DFT results

1. CoIrOs4Si2 (P-4m2): PET-OMat-S (machine-learned potential) (remark: without LO-TO splitting) highest phonon wavenumber at q = 0 (without LO–TO splitting) 259 cm⁻¹
2. Ir3Mn2Ge (P6_3/mmc): PET-OMat-S (machine-learned potential) (remark: not the ground state) frequency of the lowest Γ-point optical mode (negative values denote imaginary frequencies) -69.52 cm⁻¹
3. TaZr3Se8 (R-3m): DFT (LDA) electronic density of states near the Fermi level (within about 0.4 eV) 0.344 states/eV per atom
4. PtV2Nb2 (P2/m): AM05 (remark: doubtful: it includes the strain energy of another functional's geometry) heat of formation -0.16 eV atom⁻¹
5. PtMoTiSi3 (Amm2), +1.2% uniaxial strain parallel to [001]: mBEEF electronic density of states near the Fermi level (within about 0.2 eV) 0.521 states/eV per atom
6. C7H7NO3S (P-1), under 2 GPa: r2SCAN+D3(BJ) lattice parameter a 5.926 Å, unit-cell parameter b 7.327 Å, lattice constant c 7.745 Å, ρ_calc 1.843 g/cm3, ⟨d_NN⟩ 1.180 Å, d_min(N–first shell) 1.224 Å; vs measured: C7H7NO3S (P-1): a = 6.152, b = 7.855, c = 7.994 Å (single crystal, 120 K, single-crystal X-ray diffraction, on the paper's own axes)
7. GaInLi2Se2Te2 (C2): DFT-HSE06 atomic volume 28.0 Å3/atom
8. AlCuCo (F-43m): DFT-r2SCAN heat of formation 0.32 eV atom⁻¹
9. strontium hexafluorogermanate (R-3): DFT (LDA) (remark: doubtful: it relaxed to a cell whose proportions differ from the given one's by over 8%) frequency of the lowest Γ-point optical mode (negative values denote imaginary frequencies) 98.69 cm⁻¹
10. Pb4CdS4Se (R3m): WC calculated VBM–CBM gap 0.52 eV
11. Zr3S4SeTe (P3m1): r2SCAN-L (remark: doubtful: it includes the strain energy of another functional's geometry) heat of formation -1.57 eV atom⁻¹
12. Nb3Sb2 (R-3m), under 4 GPa: DFT-PBEsol atomic volume 20.2 Å3/atom
13. Al2In3As3Sb2 (Imm2): r2SCAN+D3(BJ) (remark: doubtful: it includes the strain energy of another functional's geometry) heat of formation -0.32 eV atom⁻¹
14. CdSn2S3 (Cmmm), ordered Amm2 structure: r2SCAN+D3(BJ) electronic density of states near the Fermi level (within about 0.4 eV) 0.117 states/eV per atom, relative energy vs. I4/mmm ordering 13.83 meV/atom
15. Nb3As2 (P4/m): SevenNet-l3i5 (machine-learned potential) heat of formation -0.58 eV atom⁻¹
16. C17H15NO4 (P1), (001) plane strained biaxially by +2%: rVV10 (remark: doubtful) harmonic mean of the directional hole effective masses 6.992 m_e